First-principles data

Crystal  Symmetry  Case  Method  Result  experiment
SrNdGaGeO6  P-1  wavelength: 248, thickness: 2000, diameter: 50, bias: 3, gap: G0W0, bands: semilocal  a photodiode's simulation (drift-diffusion, with G0W0's gap and AMSET on r²SCAN's bands)  photodiode bandwidth 1.14 GHz; quantum efficiency at 248 nm 13 %; bandwidth-efficiency product 0.15 GHz; saturation current density 477.5 A/cm²  -
Mo4TcSiB2  No. 42  -  r²SCAN  density 8.88 g/cm³; energy above competing phases 28 meV/atom; cohesive energy 6.13 eV/atom; states at Fermi level 0.64 per eV per atom  -
Zr2O3S  No. 129  -  r²SCAN  calculated band gap 2.25 eV  -
Ba3MgCd5As6  No. 119  carriers: both  HSE06 with spin-orbit coupling where it matters, at 300 K  density-of-states mass of the electrons in HSE06 0.48 mₑ; density-of-states mass of the holes in HSE06 0.44 mₑ  -
cubic TiAl3  -  -  r²SCAN  density 3.45 g/cm³; energy above competing phases 33 meV/atom; cohesive energy 4.27 eV/atom; states at Fermi level 0.55 per eV per atom  TiAl3 (D0_22, I4/mmm): density 3.45 g/cm³
CuS  No. 166  -  r²SCAN  density 4.68 g/cm³; energy above competing phases -35 meV/atom; cohesive energy 3.71 eV/atom; states at Fermi level 0.62 per eV per atom  CuS (P63/mmc): cohesive energy 668 kJ/mol (heats of formation); CuS (covellite, P63/mmc): density 4.68 g/cm³ (specific gravity)
La3Ga3Al2SnO14  P321  (10-11) surface  r²SCAN  surface energy 1.40 J/m2  -
Ta3Nb  No. 223  -  r²SCAN  bulk modulus 194 GPa  -
Ag4NiCo2MnO8  No. 149  -  r²SCAN+U  density 7.26 g/cm³; energy above competing phases 3 meV/atom  -
AlB2-type ZrB2  P6/mmm  -  r²SCAN  volume 10.3 Å³/atom  volume 10.18 Å³/atom (diffraction)
BiNiO3  P21/c  -  r²SCAN  shear modulus 59 GPa; Young's modulus 155 GPa  -
BiIn3Te2  No. 164  spin-orbit: if heavy  the Boltzmann equation for a metal (r²SCAN, scaled by Ziman's formula, with PBEsol's spin-orbit correction)  phonon-limited resistivity at 77 K by Ziman's formula 7.12 μΩ cm  -
NaMn2FeO6  C2/m  -  r²SCAN+U  shear modulus 41 GPa; Young's modulus 102 GPa  -
(10-10) LiGaGe2Si5As2 surface  No. 157  -  r²SCAN+rVV10  surface energy 1.36 J/m2  -
Co2Sn3Se3  R-3  temperature: 300  Boltzmann equation in PET-MAD, on a structure that the potential relaxed and DFT didn't  share of the lattice thermal conductivity that is tunnelling between modes at 300 K by the Boltzmann equation in a learned potential 2.96 %; share of the heat-carrying phonons' scattering that is by four-phonon collisions at 300 K by the Boltzmann equation in a learned potential 2.3 %; free path beyond which half of the heat is carried at 300 K by the Boltzmann equation in a learned potential 135.4 nm; lattice thermal conductivity along a at 300 K by the Boltzmann equation in a learned potential 6.40 W/(m K); lattice thermal conductivity along b at 300 K by the Boltzmann equation in a learned potential 6.40 W/(m K); lattice thermal conductivity along c at 300 K by the Boltzmann equation in a learned potential 7.20 W/(m K)  -
RbRuOF5  P1  -  optB86b-vdW  formation energy -2.01 eV/atom  -